Benchmark for YNi4B (P6/mmm)

Band gap. Calculations give 0.00 eV with vdW-DF2, 0.00 eV with PBEsol, 0.00 eV with r2SCAN+rVV10, 0.00 eV with SCAN, 0.00 eV with LAK, 0.00 eV with BLYP, 0.00 eV with PBE, 0.00 eV with LDA (VWN), 0.00 eV with optB88-vdW, 0.00 eV with TPSS, 0.00 eV with LDA, 0.00 eV with rev-vdW-DF2 and 0.00 eV with r2SCAN. Measurements give 0 eV (a metal, no gap).